Simulation summary

## YPt (space group P63/mmc)
DFT-r2SCAN results
enthalpy of formation: -1.29 eV per atom
experiment: YPt (Pnma): formation enthalpy = -208 kJ/mol (powder, direct synthesis calorimetry at 1473 K)

## HfV₅O₁₄ (space group Pca2₁, orthorhombic)
r2SCAN+U results
enthalpy of formation: -2.58 eV per atom

## TiP-type HfAs
DFT-r2SCAN results
enthalpy of formation: -1.15 eV per atom

## Ag₂CdGeS₄ (space group Pc, monoclinic)
HSEsol results
enthalpy of formation: -0.45 eV per atom

## BiCuF₈ (space group P1̄, triclinic)
HSE06+D3 results
enthalpy of formation: -1.63 eV per atom

## Zr₂PtC (space group Cmcm, orthorhombic)
DFT-PBEsol results
enthalpy of formation: -0.91 eV per atom

## KBa₇Bi₃Se₃ (space group R3, rhombohedral)
r2SCAN+rVV10 results
enthalpy of formation: -1.59 eV per atom

## Li6Bi7Te14 (space group R-3)
r2SCAN+rVV10 results
enthalpy of formation: -0.54 eV per atom

## B₃Se₂S (space group C2/m, monoclinic)
DFT-HSE06 results
enthalpy of formation: -0.31 eV per atom

## SrAuO2 (space group C2/m)
DFT-r2SCAN results
enthalpy of formation: -1.69 eV per atom

## Cd4TeSe3 (space group I-42m)
DFT-HSE06 results
enthalpy of formation: -0.71 eV per atom

## Mg2Cr8Ir4Pd9Ag (space group P4/mmm)
DFT-r2SCAN results
enthalpy of formation: -0.29 eV per atom

## Tl₃InZr₂O₁₀ (space group Pmn2₁, orthorhombic)
DFT-r2SCAN results
enthalpy of formation: -1.98 eV per atom

## Na2Y2Hg3 (space group P4/mmm)
r2SCAN+rVV10 results
enthalpy of formation: -0.41 eV per atom

## RuBe₂H₆ (space group R3̄, rhombohedral)
DFT-r2SCAN results
enthalpy of formation: -0.11 eV per atom

## K₃HgRu₄O₁₂ (space group R3, rhombohedral)
DFT-r2SCAN results
enthalpy of formation: -1.22 eV per atom